rhombohedral InGa<sub>4</sub>Al<sub>2</sub>Sb<sub>7</sub> (space group R3m, rhombohedral) / DFT-HSE06 / computed band gap: 0.74 eV
rhombohedral PdNiO<sub>2</sub> (space group R-3m, rhombohedral), +1% biaxial strain in the (0001) plane / r2SCAN+SOC / computed band gap: 0.00 eV
In3GaP4 (space group Amm2) / DFT (LDA) / computed band gap: 0.38 eV [lab value: In0.75Ga0.25P (P63mc): band gap 1.6 eV (nanostructure, 10 K, photoluminescence assigned to band-to-band emission)]
tetragonal MgIn<sub>2</sub>Te<sub>4</sub> (space group P-42m, tetragonal) / DFT-HSE06 / computed band gap: 1.61 eV
monoclinic TaMoB<sub>2</sub> (space group C2, monoclinic) / rev-vdW-DF2 / computed band gap: 0.00 eV
CaCu2SiSe4 (space group I-42m), on the lattice of CaCu2SiS4 / DFT-r2SCAN / computed band gap: 1.51 eV
LiNbO3-type ZnSnO<sub>3</sub> / DFT-HSE06 / computed band gap: 3.20 eV [lab value: band gap 3.4 eV]
trigonal Pb<sub>3</sub>Ge<sub>2</sub>Si (space group P3m1, trigonal) / HISS / computed band gap: 0.00 eV
trigonal GaPSiS (space group P3m1, trigonal) / HSEsol / computed band gap: 1.58 eV
ilmenite-type MgGeO<sub>3</sub> (space group R-3, rhombohedral), -1.5% biaxial strain in the (10-10) plane / OFR2 / computed band gap: 4.17 eV [lab value: unstrained MgGeO3 (Pbca): optical gap 5.68 eV (polycrystal, 295 K, diffuse reflectance)]
Pd2CuAl (space group Fmmm) / DFT-HSE06 / computed band gap: 0.00 eV
WC-type NbN, +1.2% shear strain between [11-20] and [0001] / DFT-HSE06 / computed band gap: 0.00 eV [lab value: unstrained NbN (δ, cubic, Fm-3m): band gap 0 eV (a metal, no gap)]